Simulation summary

GGA-PBEsol run on rhombohedral lead niobium oxide (PbNb2O6) (space group R3, No. 146), (0001) plane strained biaxially by +0.5% finished: lattice parameter a = 10.52 Å, lattice parameter c = 11.48 Å, crystal density = 6.639 g/cm^3, average distance from each atom to its closest neighbor = 1.974 Å, shortest Pb nearest-neighbour distance = 2.301 Å, longest Pb–neighbour distance in the first coordination sphere = 2.940 Å; vs expt.: unstrained PbNb2O6 (phase not stated): density = 6.6 g/cm³ (298 K)
PET-MAD-S 1.6 (machine-learned potential) run on hexagonal hafnium zirconium nitride (Hf5ZrN6) (space group P-6m2, No. 187), (0001) plane strained biaxially by -1% finished: strain energy per atom = 3.578 meV atom⁻¹, mean in-plane stress (negative in compression) = -5.178 GPa
LDA run on rhombohedral tantalum antimonide (Ta3Sb2) (space group R-3m, No. 166) finished: DOS within ~0.2 eV of EF = 0.599 states/eV per atom
PET-OMat-S (machine-learned potential) run on CoMn2O4 (space group Fd-3m) (remark: not the ground state) finished: mean atomic volume = 11.2 Å^3/atom
r²SCAN run on hexagonal silver antimonide (Ag3Sb) (space group P6_3/mmc, No. 194) (remark: doubtful) finished: DOS within ~0.2 eV of EF = 0.122 states/eV per atom
PET-OMat-S (machine-learned potential) run on ThCr2Si2-type LaCo2Si2 finished: mean atomic volume = 16.1 Å^3/atom; vs expt.: volume = 16.27 Å³/atom (diffraction)
PBE0@PBE run on monoclinic Ge3Si3N8 (space group Pm, No. 6), uniaxial strain ∥ [001]: -1% finished: computed E_gap = 5.61 eV
PBE+D3(BJ) run on CdI2 (space group R-3m) finished: computed E_gap = 1.98 eV; vs expt.: CdI2 (phase not stated): band gap = 3.5 eV
GGA-PBE run on rhombohedral calcium scandium niobium oxide (CaSc2NbO6) (space group R32, No. 155), under 3 GPa finished: lattice parameter a = 5.616 Å, lattice parameter c = 13.61 Å, crystal density = 4.275 g/cm^3, average distance from each atom to its closest neighbor = 1.996 Å, shortest O nearest-neighbour distance = 1.928 Å, longest O–neighbour distance in the first coordination sphere = 2.211 Å
GGA-PBE run on monoclinic Co2GeSi (space group P2_1, No. 4), strained +3% in shear between [001] and [010] finished: strain energy per atom = 3.336 meV atom⁻¹, shear stress = 3.039 GPa
LDA run on cubic intermetallic TiNbCo4 (space group F-43m, No. 216) finished: DOS within ~0.2 eV of EF = 1.464 states/eV per atom
GGA-PBEsol run on monoclinic aluminum scandium tantalum oxide (AlScTa2O8) (space group P2, No. 3), uniaxial strain ∥ [001]: +1% finished: average electron effective mass = 1.72 m_e
SevenNet-0 (machine-learned potential) run on trigonal AlBNAs (space group P3m1, No. 156) finished: single-crystal elastic constant C44 = 34.23 GPa, VRH Poisson's ratio = 0.345, longitudinal wave velocity of the polycrystalline aggregate = 7.027 km s⁻¹, polycrystalline transverse sound velocity = 3.414 km s⁻¹, Debye characteristic temperature from elastic data = 490.7 K
r²SCAN run on MoSTe, atomically thin sheet, both in-plane lattice constants changed by +1% (remark: doubtful) finished: electron affinity χ = 3.63 eV
Tersoff (force field) run on monoclinic GeSi2 (space group C2/m, No. 12), uniaxial strain ∥ [100]: +3% finished: strain energy per atom = 8.187 meV atom⁻¹, uniaxial stress (+ tensile, − compressive) = 4.224 GPa
GW (G0W0@PBE) run on CdI2-type HfS2, strained +1.12% in shear between [1-100] and [0001] finished: computed minimum direct band gap = 2.800 eV
PET-OMAD-S (machine-learned potential) run on Cu3Au-type Cu3Pt finished: bulk elastic modulus = 185 GPa
r²SCAN run on tetragonal intermetallic EuBi3 (space group P4/mmm, No. 123), (001) plane strained biaxially by +1.5% finished: DOS within ~0.4 eV of EF = 0.863 states/eV per atom, maximum site-projected spin moment = 6.894 μ_B
GGA-PBEsol run on Al3N2As (space group Imm2) finished: mean atomic volume = 13.4 Å^3/atom
GGA-PBEsol run on tetragonal intermetallic AlMn (space group P4/mmm, No. 123) (remark: not the ground state) finished: enthalpy of formation = -0.10 eV per atom; vs expt.: AlMn (phase not stated): formation enthalpy = -43.4 kJ/mol
GGA-PBEsol run on SnGeO4 (space group Pmn21), +4.5% uniaxial strain along [100] (remark: doubtful) finished: strain energy per atom = 18.99 meV atom⁻¹
LDA run on RePt9 (space group P-6m2), at 12 GPa finished: volumetric change = -3.525 %
LAK run on trigonal strontium vanadium tin sulfide (Sr2VSnS6) (space group P-3m1, No. 164) finished: net magnetic moment μ = 0.10 μB per atom
PET-OMat-S (machine-learned potential) run on Fe3Co3Si2 (space group R3m), -1.5% biaxial strain in the (0001) plane finished: mean atomic volume = 10.9 Å^3/atom
PBE+U run on trigonal europium copper phosphide (Eu2Cu12P7) (space group P-3, No. 147) finished: enthalpy of formation = -0.30 eV per atom
GGA-PBE run on orthorhombic CaMgAsCl (space group Pmm2, No. 25) finished: bulk elastic modulus = 38 GPa
GGA-PBEsol run on θ-Al2O3, +2% strain along the [001] axis, no transverse cell relaxation finished: hole effective mass (harmonic mean over directions) = 4.577 m_e, strain energy per atom = 4.225 meV atom⁻¹, uniaxial stress (+ tensile, − compressive) = 7.585 GPa
r²SCAN run on tetragonal CaTiO3, -3% strain along the [110] axis, no transverse cell relaxation finished: average distance from each atom to its closest neighbor = 2.022 Å, shortest O nearest-neighbour distance = 1.904 Å, longest O–neighbour distance in the first coordination sphere = 1.951 Å
PW91 run on orthorhombic barium titanium lead oxide (Ba2TiPbO6) (space group Amm2, No. 38) (remark: doubtful: it includes the strain energy of another functional's geometry) finished: enthalpy of formation = -2.48 eV per atom
r²SCAN run on Nb4AlN5 (space group C2/m), -2% biaxial strain in the (100) plane (remark: doubtful) finished: strain energy per atom = 6.480 meV atom⁻¹
GGA-PBEsol run on rhombohedral scandium nickel tin telluride (Sc2Ni2SnTe) (space group R3m, No. 160) finished: bulk elastic modulus = 107 GPa
optB88-vdW run on monoclinic nickel tin antimonide (Ni3Sn2Sb2) (space group C2/m, No. 12), strained +2.25% in shear between [010] and [100] finished: DOS within ~0.2 eV of EF = 0.428 states/eV per atom